First-principles data

When Au17Rb2 (No. 166) is calculated with DFT-r2SCAN, the formation energy per atom is -0.10 eV per atom.
We ran DFT-HSE06 on Cs6GaSb3 (P21/m) and found that its volume is 45.8 Å³ per atom. Experimentally, it has a volume of 44.01 Å³/atom (diffraction).
When ordered Mg0.25Hg0.25Zn0.5S (No. 82) is calculated with the study of doping limits (r2SCAN, against HSE06's band edges), the p-type Fermi-level pinning energy above the valence-band maximum is 0.11 eV, the n-type pinning energy below the CBM is 0.20 eV and the higher of the two doping limits, each measured into the gap from its band edge is 0.20 eV.
When Sc5TaC4 (Cm) is calculated with r2SCAN+rVV10, the theoretical band gap Eg is 0.00 eV.
We ran r2SCAN+rVV10 on MoHgN2 (No. 194) and found that its theoretical band gap Eg is 0.00 eV.
When TbB (No. 166) is calculated with r2SCAN+rVV10, the shear elastic modulus is 38 GPa and the modulus of elasticity in tension is 99 GPa.
We ran DFT-r2SCAN on the (0001) surface of La6Ir2Cu (P-31m) and found that its specific surface energy is 0.56 J/m2.
When SnPdTb(11-21) (No. 189) is calculated with RPBE, the ΔE_H (RPBE) is -0.50 eV.
We ran DFT-r2SCAN on Sn2SrP2 (No. 166) and found that its shear elastic modulus is 36 GPa and its modulus of elasticity in tension is 85 GPa.
We ran DFT-r2SCAN on Tl3La7N2 (No. 65) and found that its formation energy per atom is -0.88 eV per atom.
When rhombohedral In2O3 is calculated with r2SCAN+rVV10, the net spin moment is 0.00 μ_B/atom.
When TlAsO2(010) (No. 9) is calculated with r2SCAN+rVV10 (remark: a learned potential puts a cut that couldn't be used 0.06 J/m² lower), the electron affinity χ from a semilocal functional is 2.94 eV and the semilocal ionisation potential IP = E_vac − EV is 5.54 eV.
When Al2Y4O (No. 139) is calculated with r2SCAN+rVV10, the elongation of the equilibrium crystal shape is 1, the flatness of the equilibrium crystal shape is 1.25, the relative area of the most exposed facet family in the Wulff construction is 28 %, the area-weighted mean surface energy from the Wulff construction is 1.162 J/m2, the ΔEf (5 nm particle) is -0.921 eV per atom and the Wulff crystal sphericity is 0.94.
We ran DFT-r2SCAN on the (111) surface of Pt5SnP (P4/mmm) (remark: perhaps lowered by a distortion) and found that its specific surface energy is 1.19 J/m2.
We ran DFT-PBEsol on Ni2B(211) (No. 140) (spin polarisation off) and found that its specific surface energy is 2.57 J/m2.
When Ni3(PO4)2·8H2O(010) (No. 12) is calculated with r2SCAN+U+rVV10, the specific surface energy is 0.34 J/m2.
When the (010) surface of ZnMoO4 (C2/m) is calculated with r2SCAN+U+rVV10, the specific surface energy is 0.52 J/m2.
We ran DFT-r2SCAN on Zr2Rh5Al (Pbam) and found that its net spin moment is 0.00 μ_B/atom.
We ran r2SCAN+rVV10 on Y3Sb2Te (No. 71) and found that its volumetric mass density is 6.01 g/cc, its energy above the lowest-energy combination of other phases is -7 meV/atom, its cohesion energy is 5.03 eV per atom and its DOS(EF) is 0.30 per eV per atom.
When wolframite-type WZnO4(010) is calculated with r2SCAN+U, the specific surface energy is 0.48 J/m2.
When Ti12Zr4Ba15GeO48 (No. 160) (spin polarisation off) is calculated with DFT-HSE06, the formation energy per atom is -3.21 eV per atom.
We ran HSEsol on Ta3YN6 (No. 11) and found that its theoretical Eg^dir is 1.25 eV, its theoretical SOC-corrected band gap is 1.23 eV, its volumetric mass density is 10.75 g/cc and its energy above the lowest-energy combination of other phases is 58 meV/atom.
When Tl4V2O7 (P-3m1) is calculated with DD-r2SCANH with spin-orbit coupling, the theoretical band gap Eg is 3.63 eV.
When ludwigite Ni5SnO10B2 is calculated with r2SCAN+U, the volumetric mass density is 5.63 g/cc and the energy above the lowest-energy combination of other phases is -23 meV/atom.